First-principles data

PBE+D3(BJ) gives Se in No. 152 (+3% biaxial (0001) strain at constant perpendicular cell length) a calculated E_g^dir of 0.672 eV. In the lab, unstrained Se (P3221) shows a smallest direct gap of 1.95 eV (at an unstated temperature).

PBEsol predicts that VTiNb2Se8 in No. 12 has a lattice parameter a of 11.20 Å, a lattice parameter b of 6.825 Å, a c lattice constant of 6.406 Å, a crystallographic density D_x of 6.217 g/cm3, a mean nearest-neighbor separation of 2.508 Å and a ∠(a, c) of the conventional cell of 90.60 °.

PBEsol gives NbZrBaKO6 in No. 216 (+1.6% biaxial (001) strain at constant perpendicular cell length) (remark: doubtful) an orientationally averaged effective hole mass (harmonic average) of 1.420 m_e.

PBE gives Si6CSn5 in Cm (-2.4% uniaxial strain along [100]) a lattice parameter a of 16.61 Å, a lattice parameter b of 3.198 Å, a c lattice constant of 9.982 Å, a crystallographic density D_x of 4.855 g/cm3, a mean nearest-neighbor separation of 2.356 Å and a smallest first-neighbour distance of tin of 2.329 Å.

MACE-MPA-0 (machine-learned potential) predicts that ZrSiO4 in P21212 has a formation energy per atom of -2.95 eV per atom. In the lab, ZrSiO4 (tetragonal, I41/amd) shows a formation enthalpy of -486.4 kcal/mol, or -3.515 eV/atom (298 K).

PBEsol gives Fe2Sr3O5 in No. 71 a magnetization M of 0.50 μ_B/atom.

PBE gives 3C-SiC in No. 216 (biaxially strained by +1.5% in the (111) plane) an effective mass of electrons of 0.30 m_e. Measurements on unstrained SiC (zincblende, F-43m) find an electron mass of 0.31 m_e.

PBE predicts that Ba3SiS in No. 221 has a crystallographic density D_x of 3.675 g/cm3, a mean nearest-neighbor separation of 3.235 Å, a lattice parameter a of 5.975 Å and an average distance from the S site to its 6 nearest neighbors of 2.988 Å.